Simulation summary

| compound | space group | system | experiment | theory | volume [Å³/atom] |
|---|---|---|---|---|---|
| Cd6ZnS2Se5 | R3m | -3.6% biaxial strain in the (0001) plane | - | PET-OMat-S (machine-learned potential) | 26.7 |
| laitakarite (Bi₄Se₃) | R3̄m, no. 166 | +2% equibiaxial strain in (101̄0) | unstrained Bi4Se3 (R-3m): volume 30.08 Å³/atom (diffraction) | GFN1-xTB (tight binding) | 27.9 |